Calculated properties

Calculations on Te substituting for Al (site 1 of 2) in SrAl4O7 (C2/c) (1 in 8) with r²SCAN+D3(BJ)-ATM (remark: doubtful: the result may have an error that comes from the set-up or the analysis) yield a highest spin moment of any atom of 0.206 μ_B.
With DFT-PBEsol, we obtain for Cr_Ta in Ta2O5 (Pmmn) (25% Cr doping) (remark: doubtful: differences from other cells or methods may come from unequal k-meshes, smearings or other settings) a highest spin moment of any atom of 0.795 μ_B.
Calculations on Li4IrO4 (I4/m) with TASK (remark: not the ground state) yield a highest spin moment of any atom of 1.900 μ_B.
Calculations on H_i^0 in Mg3MoO6 (R-3) (supercell of 40 atoms) with DFT-r2SCAN (remark: doubtful: differences from other cells or methods may come from unequal k-meshes, smearings or other settings) yield a highest spin moment of any atom of 0.509 μ_B.
With vdW-DF-cx, we obtain for rhombohedral CrCl3 a highest spin moment of any atom of 2.955 μ_B. Experimentally, it has an ordered moment of 2.86 μB (single crystal, for Cr, 5.5 K, single-crystal neutron diffraction).
Calculations on NaTmS2O8 (P21/m) with DFT-PBEsol yield a highest spin moment of any atom of 1.824 μ_B.
Calculations on Fe8N (I4/mmm) with HSE12 yield a highest spin moment of any atom of 3.023 μ_B. As measured, Fe8N (I4/mmm) has an ordered moment of 2.8 μB (α'', powder, for Fe, 298 K, average over Fe sites, approximate, neutron diffraction).
Calculations on Ir_Sr (10-fold site) in Sr3V2O8 (R-3m) (on 1 of 6 sublattice sites) with DFT-PBEsol (remark: doubtful: differences from other cells or methods may come from unequal k-meshes, smearings or other settings) yield a highest spin moment of any atom of 1.728 μ_B.
Calculations on the (11-20) Ta2NbVN4 surface (P-6m2) (7.2 Å thin film) with DFT-HSE06 (remark: doubtful) yield a highest spin moment of any atom of 1.740 μ_B.
Calculations on Mo4CoGaSe5S3 (Cm) with DFT-HSE06 yield a highest spin moment of any atom of 1.677 μ_B.
Calculations on the (11-20) RbLiRhF6 surface (P312) (5.3 Å thin film) with r²SCAN+rVV10 yield a highest spin moment of any atom of 0.576 μ_B.
With HSEsol, we obtain for a (110) thin film of Cs2TlMnCl6 (~8 Å thick, indexed on the ordered crystal's axes, outermost Cl replaced by F) a highest spin moment of any atom of 3.401 μ_B.
Calculations on FrCuCl3 (C2/c) with DFT-PBEsol yield a highest spin moment of any atom of 0.509 μ_B.
Calculations on the (311) MoO2 surface (Fm-3m) (8.9 Å thin film) with DFT (LDA) (remark: doubtful) yield a highest spin moment of any atom of 0.756 μ_B.
Calculations on Sr4RuGaO8 (Cmmm) with BEEF-vdW (remark: not the ground state) yield a highest spin moment of any atom of 1.931 μ_B.
With r²SCAN+rVV10, we obtain for Ca2VO3 (C2/m) a highest spin moment of any atom of 2.297 μ_B.